DFT results

PET-OMAD-S (machine-learned potential) gives YScAlN3 [P3m1] a volume of 11.2 Å3/atom.
PET-OMat-S (machine-learned potential) gives TiMoGe4 [P4/mmm] a formation energy from the elements of -0.22 eV atom⁻¹.
PET-OMAD-S (machine-learned potential) predicts that Ta2NbN3 [P-6m2] has a G_H of 196.0 GPa, a Young's modulus (Voigt–Reuss–Hill average) of 485.4 GPa, an elastic stiffness constant C11 of 548.8 GPa, an elastic stiffness constant C12 of 178.7 GPa, an elastic stiffness constant C13 of 159.6 GPa and an elastic stiffness constant C33 of 699.9 GPa.
r2SCAN predicts that Au4BiPb [F-43m] has a mass per unit volume of 15.36 g cm⁻³, a mean NN distance of 3.007 angstrom, a lattice parameter a of 8.044 angstrom, an average distance from Pb to its 16 nearest neighbors of 3.372 angstrom and an average distance from Bi to its 16 nearest neighbors of 3.372 angstrom.
SevenNet-l3i5 (machine-learned potential) predicts that W3Re2 [R-3m] (remark: without LO-TO splitting) has a maximum zone-center phonon frequency (no LO-TO splitting) of 190 cm-1.
PET-MAD-S 1.6+D3(BJ) (machine-learned potential) gives MgBeSe2 [P3m1] a volume of 21.2 Å3/atom.
TPSS predicts that Heusler HfNi2Al has a density of states within about 0.2 eV of the Fermi energy of 0.710 states/eV per atom and an average Fermi velocity of 3.892 10⁵ m/s.
HSE06@PBE predicts that LiBaAs [P63/mmc] has a calculated E_g of 1.46 eV.
HSE06@PBE predicts that AlBN2 [P3m1] (under uniaxial strain of -2.25% in the [1-100] direction, other dimensions fixed) has a calculated E_g of 5.38 eV.
rSCAN predicts that In2AlN3 [P3m1] (on the lattice of Ga2AlN3) has an electron effective mass m* of 0.18 m_0.
PBEsol gives cassiterite (SnO2) (ε_biax = -3% in the (001) plane) an elastic stiffness constant C33 of 410.2 GPa, an elastic stiffness constant C44 of 101.9 GPa, a strain energy of 21.63 meV/atom, a mean in-plane stress (negative in compression) of -9.449 GPa and a Poisson's ratio (Hill) of 0.331. In experiments on unstrained SnO2 (P42/mnm), the C44 is 103 GPa (single crystal, ultrasonic pulse superposition) and the Poisson's ratio is 0.29 (298 K). In experiments on unstrained SnO2 (cassiterite (rutile structure), P42/mnm), the C33 is 449.6 GPa (298 K).
PBE gives ordered ZnS0.5Se0.5 [P3m1] (ε_biax = +1.6% in the (0001) plane) a strain energy of 3.872 meV/atom and a mean in-plane stress (negative in compression) of 1.986 GPa.
PET-OMAD-S (machine-learned potential) gives Ti3InN [Pm-3m] a K_0 of 147 GPa.
LDA gives ScAl2N3 [I-4m2] a K_0 of 188 GPa.
LDA predicts that alpha-BeSO4 (ε_biax = +1.2% in the (001) plane) has a strain energy of 0.036 meV/atom and a mean in-plane stress (negative in compression) of 0.512 GPa.
PBEsol predicts that nickeline (NiAs) [P63/mmc] has a lattice parameter a of 3.600 angstrom, a lattice constant c of 4.940 angstrom, a mass per unit volume of 8.003 g cm⁻³, a mean NN distance of 2.418 angstrom, a shortest bond length from Ni to its first coordination sphere of 2.418 angstrom and a longest Ni bond length in the first coordination shell of 2.470 angstrom. Experiment gives it a = 3.61, c = 5.03 Å (NiAs type, composition may deviate from nominal) and a density of 7.784 g/cm³ (niccolite, 298 K).
PBEsol gives hcp Zn [P63/mmc] (10 GPa) a density of states within about 0.2 eV of the Fermi energy of 0.217 states/eV per atom, an average Fermi velocity of 11.31 10⁵ m/s, a ħω_p (directional average) of 8.362 eV, a ħω_p,ab of 7.548 eV, a Drude plasma energy ħω_p along the c axis of 9.788 eV and a ρ × λ (directional average) of 9.717 10⁻¹⁶ Ω m². Experimentally, Zn (P63/mmc) at ambient pressure has a plasma energy of 10 eV and a plasma energy of 10.01 eV.
revTPSS gives rock salt TaC (2 GPa) a volume of 11.0 Å3/atom. When TaC (Fm-3m) at ambient pressure is measured, the volume is 11.04 Å³/atom (diffraction).
PBE predicts that fcc Cu has a volume of 11.9 Å3/atom. Measurements on Cu (Fm-3m) find a volume of 11.58 Å³/atom (diffraction).
PBEsol gives RbW3 [Fm-3m] a volume of 17.8 Å3/atom.
PET-OMAD-S (machine-learned potential) gives BAl2As3 [P3m1] (remark: without LO-TO splitting) a maximum zone-center phonon frequency (no LO-TO splitting) of 619 cm-1.
RPBE gives zinc blende CdSe (ε_biax = +0.5% in the (001) plane) an electron effective mass m* of 0.06 m_0. Measurements on CdSe (F-43m) find an electron mass of 0.119 m_e (film, doped, 10.5 nm, 4.2 K, cyclotron resonance).
r2SCAN predicts that hcp Y [P63/mmc] (at 1.5 GPa) has a ρ_0λ within the basal plane of 15.95 10⁻¹⁶ Ω m² and a c-axis resistivity scaling figure of merit (ρ_0λ) of 6.242 10⁻¹⁶ Ω m².
WC predicts that SrZn2As2 [P-3m1] has a calculated E_g of 0.29 eV.
LDA predicts that B2 YZn [Pm-3m] (-3% strain applied along the [001] axis) has a volume of 20.7 Å3/atom. In experiments on unstrained YZn (Pm-3m), the volume is 22.56 Å³/atom (diffraction).
PBEsol gives NaPCO [R3m] a lowest q = 0 optical phonon frequency ν_opt (minus sign if imaginary) of 47.24 cm-1, an average ε_∞ of 2.997, an orientationally averaged refractive index in the long-wavelength limit of 1.731 and a double refraction (n_e − n_o) of 0.340.
PBEsol predicts that Hf2Au [I4/mmm] (ε_biax = +0.8% in the (001) plane) has a volume of 19.9 Å3/atom. Experimentally, unstrained Hf2Au (I4/mmm) has a volume of 20.19 Å³/atom (diffraction).
GFN1-xTB (tight binding) predicts that zinc blende AlAs [F-43m] (+0.75% strain applied along the [111] axis) has a volume of 21.8 Å3/atom. In the lab, unstrained AlAs (F-43m) shows a volume of 22.67 Å³/atom (diffraction).
MACE-MPA-0 (machine-learned potential) predicts that body-centered cubic Rb (ε_biax = +2.4% in the (111) plane) has a strain energy of 2.884 meV/atom and a mean in-plane stress (negative in compression) of 0.231 GPa.
PBE+D3 gives cubic BAs [F-43m] (+3.6% uniaxial strain along [111]) a lowest q = 0 optical phonon frequency ν_opt (minus sign if imaginary) of 646.9 cm-1.
PBEsol gives WIrGe2 [Fm-3m] a volume of 14.4 Å3/atom.
PBEsol gives KRhO2 [R-3m] a K_0 of 130 GPa.